First-principles data

Q: What does HSE06 give for ordered ZnSe₀.₆Te₀.₄ (C2/m, #12)?
A: The computed band gap Eg is 0.0 eV.

Task: estimate the HSE06 result for KC₂N₂I (C2/m, #12).
Answer: computed band gap Eg 5.6 eV

Q: What does DD-r²SCANH give for Mg₃GeTe₄ (I4̄2m, #121)?
A: The computed band gap Eg is 1.9 eV.

Q: What does SCAN give for FeCoNi₂ (P4/mmm, #123) (biaxially strained by +2% in the (001) plane)?
A: The computed band gap Eg is 0.0 eV.

When ZnSnP2 (I-42d) is measured, the band gap is 1.66 eV.
Task: estimate the r²SCAN result for chalcopyrite ZnSnP2 (I-42d).
Answer: computed band gap Eg 1.3 eV

When WO3 (P21/c) at ambient pressure is measured, the band gap is 2.8 eV (approximate).
Task: estimate the HSE06 result for beta-WO₃ (Pbcn, #60) (external pressure of 12 GPa).
Answer: computed band gap Eg 3.0 eV

Q: What does HISS give for perovskite YGaO₃?
A: The computed band gap Eg is 7.1 eV.

Q: What does PBEsol give for antiperovskite Mn3PtN (Pm-3m) (remark: not the ground state)?
A: The computed band gap Eg is 0.0 eV.

Q: What does HSEsol+SOC give for InSnSb (P6₃mc, #186) (uniaxial [0001] strain of +2.4%)?
A: The computed band gap Eg is 0.0 eV.

Task: estimate the r²SCAN result for CsCdAs (P4/nmm).
Answer: computed band gap Eg 0.5 eV

Experiment gives unstrained MgTa2O6 (P42/mnm) a band gap of 4.28 eV (absorption edge in optical transmission).
Q: What does HSE06 give for trirutile-type MgTa₂O₆ (uniaxial [110] strain of +0.8%)?
A: The computed band gap Eg is 4.4 eV.

Q: What does r²SCAN give for ZrCoZn (Cmcm, #63)?
A: The computed band gap Eg is 0.0 eV.

Experiment gives unstrained RuSi (P213) a band gap of 0.31 eV (activated resistivity).
Task: estimate the HSE06 result for FeSi-type RuSi (uniaxial [001] strain of -3%).
Answer: computed band gap Eg 0.6 eV

Experiment gives unstrained Li3N (P6/mmm) a band gap of 2.2 eV (300 K).
Task: estimate the r²SCAN result for Li₃N (Pm3̄m, #221) (uniaxial [001] strain of +1.5%).
Answer: computed band gap Eg 1.1 eV

Task: estimate the SG4 result for Y₃RuAl₃Si₂ (P6̄2m, #189).
Answer: computed band gap Eg 0.0 eV

Q: What does PBEsol+SOC give for ordered CaMgSi₀.₅Ge₀.₅ (Pmc2₁, #26)?
A: The computed band gap Eg is 0.0 eV.